GGA-PBEsol run on trigonal LaHfPO₆ in P312, lattice fixed to that of LaHfSbO₆ finished: elastic Debye temperature = 370.6 K
DFT-LDA run on tetragonal Ba₂SH₂ in I4/mmm finished: onset of strong absorption (10 per μm) = 3.012 eV, reflectance at 589 nm = 19.74 %, refractive index at 589 nm = 2.599, extinction coefficient at 589 nm = 0.005, refractive index at 193 nm = 1.525, extinction coefficient at 193 nm = 1.582
optB86b-vdW run on cubic TiFeCoSi in F4̄3m finished: density of states within about 0.4 eV of the Fermi level = 0.575 states/eV per atom, spin polarisation near the Fermi level = 59.51 %, largest spin moment on one atom = 0.566 μB
r2SCAN+D3(BJ) run on trigonal ZrPt₂Se₃Te₃ in P3m1 finished: energy of formation = -0.62 eV/atom
HSEsol run on tetragonal silver aluminium diselenide (AgAlSe₂) in P4̄m2, +3% equibiaxial strain in (001), other strain components zero finished: calculated band gap = 1.50 eV; vs observed: unstrained AgAlSe2 (chalcopyrite, I-42d): band gap 2.55 eV
GGA-PBEsol run on orthorhombic ZrTiCu in Cmmm finished: elastic Debye temperature = 362.6 K
r2SCAN+D3(BJ) run on orthorhombic GeAsSe in Pnna, (001) plane strained biaxially by +2.25% finished: longest distance from Ge to its first shell of neighbours = 2.498 Å, strain normal to the (001) plane = -2.357 %
BEEF-vdW run on monoclinic Ba₃HfZr₂As₆ in C2/m, lattice fixed to that of Ba₃HfZr₂P₆ finished: density of states within about 0.4 eV of the Fermi level = 0.213 states/eV per atom
HSE run on LiNbO3-type magnesium titanium trioxide, +2.25% uniaxial strain parallel to [11̄00] (remark: doubtful) finished: mean electron mass = 1.72 m_e
GW (G0W0@HSE06) run on Ge2ZrSnO6 in P4/mmm finished: calculated band gap = 2.15 eV
GGA-PBEsol run on tetragonal Nd₂CoO₄ in I4/mmm finished: calculated band gap = 0.00 eV
sX-LDA run on tetragonal Rb₂ZnSnTe₄ in I4̄2m, -1.5% uniaxial strain parallel to [001] finished: calculated band gap = 1.26 eV
GGA-PBEsol run on GST-124 (GeSb₂Te₄), atomically thin sheet, uniaxial Δa/a0 = +2% at fixed transverse dimensions, with a the shortest lattice vector (remark: doubtful) finished: electron affinity = 4.90 eV
HSE run on hexagonal NaBeAs in P6₃/mmc, (101̄0) plane strained biaxially by -1% finished: calculated band gap = 1.92 eV
GGA-PBEsol run on cubic elemental silicon (Si) in Pm3̄m finished: density of states within about 0.2 eV of the Fermi level = 0.421 states/eV per atom, shear modulus (Hill average) = 23.41 GPa, Young's modulus (Hill average) = 65.42 GPa, elastic constant C11 = 203.9 GPa, elastic constant C12 = 57.18 GPa, elastic constant C44 = 8.12 GPa; vs observed: Si (Fd-3m): shear modulus 66.6 GPa (isotropic aggregate from single-crystal elastic data); Si (diamond, Fd-3m): Young's modulus 160 GPa
PET-OMAD-S (machine-learned potential) run on tetragonal Ta₅AgIn₄ in P4/mmm finished: volume = 18.4 Å³/atom
r²SCAN run on HfZrTiRuN4 in P2/m, +3% biaxial strain in the (001) plane finished: volume = 11.1 Å³/atom
optB88-vdW run on orthorhombic Ta₂Nb₃Ag in Cmmm finished: calculated band gap = 0.00 eV
GGA-PBEsol run on orthorhombic CrMn₃Ni₂ in Amm2, (001) plane strained biaxially by +1.6% finished: reflectance at 589 nm = 72.28 %, refractive index at 589 nm = 3.794, extinction coefficient at 589 nm = 5.636, refractive index at 193 nm = 0.934, extinction coefficient at 193 nm = 2.134
rMGGAC run on rhombohedral RbLaS₂ in R3̄m, lattice fixed to that of RbLaSe₂ finished: calculated band gap = 3.46 eV; vs observed: RbLaS2 (R-3m): band gap 3.84 eV (doped, band edge in photoluminescence excitation)
LAK run on monoclinic Y₃Sc₃In₂N₈ in P2/m finished: calculated band gap = 1.39 eV
GGA-PBEsol run on tetragonal Rb₂GeBr₄ in I4/mmm finished: elastic constant C13 = 8.55 GPa, elastic constant C33 = 35.02 GPa, elastic constant C44 = 4.28 GPa, Poisson's ratio (Hill average) = 0.313, longitudinal speed of sound in a polycrystal = 2.799 km/s, transverse speed of sound in a polycrystal = 1.460 km/s
HSE run on Sr2NbN3 in C2/c, +2% biaxial strain in the (001) plane, other dimensions held finished: calculated smallest direct gap = 3.458 eV, energy relative to the unstrained cell = 7.017 meV/atom, mean in-plane stress, positive in tension = 3.275 GPa
r²SCAN run on hexagonal Hf₆ZnBi₂ in P6̄2m finished: density = 13.19 g/cm³, mean distance to the nearest neighbour = 2.841 Å, lattice constant a = 7.653 Å, lattice constant c = 3.858 Å, mean distance from the Hf site to its first shell of neighbours = 3.151 Å
r²SCAN run on B19 TiAu in Pmma finished: net moment = 0.58 μB/atom
GGA-PBEsol run on monoclinic Cs₂AuCuTe₂ in C2/m finished: energy of formation = -0.61 eV/atom
SevenNet-l3i5 (machine-learned potential) run on orthorhombic CsMg₂Zn₂As₃ in Pmmm finished: lowest optical phonon at the zone centre (negative if imaginary) = 34.95 cm⁻¹
r²SCAN run on orthorhombic HfZr₂Ru₄Ge₂Si₂ in Immm, lattice fixed to that of HfZr₂Ni₄Ge₂Si₂ finished: elastic Debye temperature = 377.1 K
GGA-PBEsol run on Cd2GeSe4 in Fmm2 (remark: doubtful: it relaxed to a cell whose proportions differ from the given one's by over 8%) finished: energy relative to the I-4 order = 10.82 meV/atom
r2SCAN+rVV10 run on trigonal Li₁₄MnCuO₉ in P3, (0001) plane strained biaxially by +1% (remark: doubtful: the run may have ended in a false, metastable or unconverged electronic or spin state) finished: density of states within about 0.4 eV of the Fermi level = 0.292 states/eV per atom, spin polarisation near the Fermi level = -8.38 %, largest spin moment on one atom = 3.590 μB
LAK run on A15 Cr₃Ge, (111) plane strained biaxially by -4.5% finished: energy relative to the unstrained cell = 78.24 meV/atom, mean in-plane stress, positive in tension = -24.37 GPa
GGA-PBEsol run on monoclinic Sr₂MgO₂I₂ in C2/m, (001) plane strained biaxially by +1% finished: energy relative to the unstrained cell = 1.308 meV/atom, mean in-plane stress, positive in tension = 0.880 GPa